First-principles data

NiCr2O7 (space group P21/c) / r2SCAN+U / calculated electronic band gap: 2.35 eV
Be3 Po1 Te2 (space group P3m1, no. 156) / hybrid DFT (HSE06) / calculated electronic band gap: 2.33 eV
Al1 Na1 Te2 (space group I4/mcm, no. 140) / DD-RSH-CAM with spin-orbit coupling / calculated electronic band gap: 2.22 eV
Co7 Fe5 Si4 (space group P-43m, no. 215) / DFT (r2SCAN) / calculated electronic band gap: 0.00 eV
Ga1 In1 O4 Zn1 (space group Imma, no. 74) / hybrid DFT (HSE06) / calculated electronic band gap: 3.39 eV [lab value: Ga1 In1 O4 Zn1 (R-3m): band gap = 3.27 eV (powder, optical gap)]
BeSiO3 (space group R-3c) / hybrid DFT (HSE06) / calculated electronic band gap: 8.25 eV
C1 N1 Ti2 (space group R-3m, no. 166) / DFT (r2SCAN) / calculated electronic band gap: 0.00 eV
NbNiTe2 (space group Pmna) / hybrid DFT (HSE06) / calculated electronic band gap: 0.00 eV
N3 Ta1 Zn2 (space group Cmc2_1, no. 36) / hybrid DFT (HSE06) / calculated electronic band gap: 3.61 eV [lab value: N3 Ta1 Zn2 (alloy, P63mc): band gap = 2.4 eV (film, UV-Vis absorption)]
pyrite-type PbO2 / hybrid DFT (HSE06) / calculated electronic band gap: 0.00 eV [lab value: PbO2 (β, P42/mnm): optical gap = 1.7 eV]
Ba2HgTeO6 (space group Fm-3m) / r2SCAN+rVV10 / calculated electronic band gap: 0.40 eV
MoTeO6 (space group R-3) / hybrid DFT (HSE06) / calculated electronic band gap: 2.88 eV
N2 Th1 Zn1 (space group P4/mmm, no. 123) / hybrid DFT (HSE06) / calculated electronic band gap: 0.00 eV
Li2 O1 (space group I4_1/amd, no. 141) / hybrid DFT (HSE06) / calculated electronic band gap: 4.26 eV [lab value: Li2 O1 (Fm-3m): optical gap = 6.6 eV (optical absorption)]
CmMnCo2Sn2 (space group P-3m1, no. 164) / DFT (r2SCAN) / calculated electronic band gap: 0.00 eV
Cu1 Ga1 Ge1 Hg1 Te5 (space group C2, no. 5) / hybrid DFT (HSE06) / calculated electronic band gap: 0.66 eV
zinc-blende GaP (space group F-43m) / TASK / calculated electronic band gap: 2.35 eV [lab value: band gap = 2.27 eV (zincblende, 300 K)]
orthorhombic perovskite ZnGeO3 / hybrid DFT (HSE06) / calculated electronic band gap: 3.97 eV
CaCdSe2 (space group R-3m) / hybrid DFT (HSE06) / calculated electronic band gap: 2.60 eV
CsLaIn4I8 (space group I-4) / DD-RSH-CAM with spin-orbit coupling / calculated electronic band gap: 3.26 eV
ordered Mg0.5Zn0.5As (space group Pca2_1, no. 29) / hybrid DFT (HSE06) / calculated electronic band gap: 1.05 eV
O4 Sc1 Ta1 (space group C2/m, no. 12) / r2SCAN0 / calculated electronic band gap: 6.45 eV
Al3 Hf2 Sc4 Tc3 (space group P4/mmm, no. 123) / DFT (r2SCAN) / calculated electronic band gap: 0.00 eV
As2 Au1 Cu1 Te2 (space group P2_1/c, no. 14) / hybrid DFT (HSE06) / calculated electronic band gap: 0.64 eV